First-principles data

Mo2SSe2Te [P3m1], neutral Te-on-Mo antisite (next to 3 S and 3 Se), 24-atom cell, from the pure elements | GGA-PBE (remark: doubtful: it includes the strain energy of another functional's geometry) | defect formation energy 5.78 eV
ZB gallium(III) arsenide | GGA-PBEsol | bulk modulus K 69 GPa; vs observed: bulk modulus 74.66 GPa (298 K, isothermal)
C14 Be$_{2}$Cr | GGA-PBE (remark: doubtful) | cell parameter a 4.203 Å | c 6.893 Å; vs observed: a = 4.239, c = 6.919 Å (MgZn2 type)
Ca$_{4}$P$_{2}$O (100) surface [I4/mmm, #139], d$_{slab}$ = 11.3 Å | r²SCAN | E$_{vac}$ − E$_{VBM}$ 2.96 eV
rhombohedral antimony [R$\bar{3}$m, #166], $\mathrm{Bi_{Sb}}$ center, 1 of 32 replaced | GGA-PBEsol | density of states within about 0.4 eV of the Fermi energy 0.256 states/eV per atom
R8 silicon (11$\bar{2}$0) surface [R$\bar{3}$, #148], 16.5 Å film with H-terminated surfaces | LAK | E$_{vac}$ − E$_{VBM}$ 4.62 eV
LiBaBi (11$\bar{2}$0) surface [P$\bar{6}$m2, #187], d$_{slab}$ = 7.3 Å | PBE+rVV10L | electron work function 3.24 eV
HfCoNiSi$_{2}$ (100) surface [I$\bar{4}$m2, #119], d$_{slab}$ = 3.7 Å | GGA-PBE | mean nearest-neighbour distance 2.258 Å | film thickness (nucleus to nucleus) 3.043 Å | shortest nearest-neighbor distance 2.208 Å
BaPbHfSnO$_{6}$ [I$\bar{4}$, #82] | GGA-PBE | ΔE$_{f}$ -2.34 eV/atom
CoNi3Si4 [Pm] | AM05 | density of states within about 0.4 eV of the Fermi energy 0.289 states/eV per atom
TiCu$_{2}$ (001) surface [Cmcm, #63], d$_{slab}$ = 10.9 Å | r²SCAN | electron work function 4.60 eV
In5NAs4 [R3m], (11-20) surface, 4.2 Å film | r²SCAN | calculated bandgap energy 1.70 eV
RbWO$_{3}$ [Pm$\bar{3}$m, #221] | r²SCAN | cell volume per atom 12.5 Å³ per atom
TiNiGe [Pnma, #62], $\mathrm{Ti_{Ge}}^{0}$ center, 24-atom supercell, referenced to the pure elements | vdW-DF2 (remark: doubtful: it includes the strain energy of another functional's geometry) | defect formation energy 2.17 eV
In$_{3}$GaAlP$_{5}$ [R3m, #160], $\mathrm{Hg_{Ga}}$ center, 1 of 4 replaced | SevenNet-l3i5 (machine-learned potential) | ΔE$_{sub}$ 1.27 eV
LiSr$_{3}$IrO$_{6}$ [R$\bar{3}$c, #167] | PW91 | density of states within about 0.4 eV of the Fermi energy 0.413 states/eV per atom | spin polarization P close to the Fermi level -45.07 % | maximum site-projected spin moment 1.062 Bohr magnetons
RuIr (11$\bar{2}$0) surface [R$\bar{3}$m, #166], d$_{slab}$ = 9.5 Å | GGA-PBEsol | calculated bandgap energy 0.00 eV
Zr3PtS4Te4 [Pm], neutral Pt-on-Zr antisite (site 1 of 3), 24-atom cell | r2SCAN+D3(BJ) | mean outward displacement of first-shell atoms from the defect site 0.031 Å | max. displacement of host atoms 0.391 Å
ordered Ge$_{1.5}$Si$_{1.5}$N$_{4}$ [Cc, #9], $\mathrm{In_{Ge}}$ center (site 2 of 3), 1 of 6 replaced | AM05 (remark: doubtful) | total magnetization of the cell 0.494 Bohr magnetons | maximum site-projected spin moment 0.127 Bohr magnetons
ordered Mg$_{0.5}$Zn$_{0.5}$O (11$\bar{2}$0) surface [P$\bar{6}$m2, #187], d$_{slab}$ = 5.2 Å | rigid-ion Morse (force field) | surface energy σ 1.15 J m-2
TiGeO$_{4}$ (100) surface [Cmmm, #65], d$_{slab}$ = 9.6 Å | GGA-PBEsol | E$_{vac}$ − E$_{VBM}$ 7.50 eV
Sn$_{2}$GeSeTe$_{2}$ [P3m1, #156], $\mathrm{Se_{i}}^{0}$ center, 24-atom supercell, referenced to the pure elements | PET-MAD-S 1.6 (machine-learned potential) | defect formation energy 1.14 eV
MgCo$_{2}$ [P6$_{3}$/mmc, #194] | PET-OMat-S (machine-learned potential) | cell volume per atom 13.1 Å³ per atom
SnPbGe6Te8 [Cm] | r²SCAN | average distance from Sn to its 6 nearest neighbors 3.195 Å | average distance from Pb to its 6 nearest neighbors 3.249 Å
TiHfZrNbO$_{8}$ [Pmmm, #47] | GGA-PBE (remark: doubtful: the run may have ended in a false, metastable or unconverged electronic or spin state) | magnetic moment 0.00 Bohr magnetons per atom
pyrite-type palladium diselenide (010) surface, d$_{slab}$ = 9.4 Å | GGA-PBEsol | electron work function 4.99 eV; vs observed: PdSe2 (puckered pentagonal layered, Pbca): work function 4.88 eV (film, 20 layers, Kelvin probe force microscopy)
wurtzite magnesium telluride (11$\bar{2}$0) surface, d$_{slab}$ = 9.1 Å | LDA | E$_{vac}$ − E$_{VBM}$ 6.11 eV
CuPt-ordered In$_{0.5}$Ga$_{0.5}$P (11$\bar{2}$0) surface [R3m, #160], d$_{slab}$ = 6.0 Å | r²SCAN | E$_{vac}$ − E$_{CBM}$ 4.72 eV
GeSi$_{3}$C$_{3}$Sn [P3m1, #156], $\mathrm{Sb_{Si}}$ center (next to 3 C), 1 of 12 replaced | GGA-PBE (remark: doubtful: it includes the strain energy of another functional's geometry) | ΔE$_{sub}$ 2.29 eV
zincblende cadmium(II) sulfide (110) surface [F$\bar{4}$3m, #216], d$_{slab}$ = 10.3 Å | HSE06@PBE | E$_{vac}$ − E$_{VBM}$ 6.61 eV; vs observed: CdS (phase not stated): ionisation energy 6.7 eV (single crystal, (110) face, 1x1 surface)
SrCd$_{2}$P$_{2}$ (0001) surface [P$\bar{3}$m1, #164], d$_{slab}$ = 7.3 Å | WC | E$_{vac}$ − E$_{CBM}$ 3.65 eV
InGa2Se3 [Cm], sheet, 2 layers | HSE06@PBE | calculated bandgap energy 1.96 eV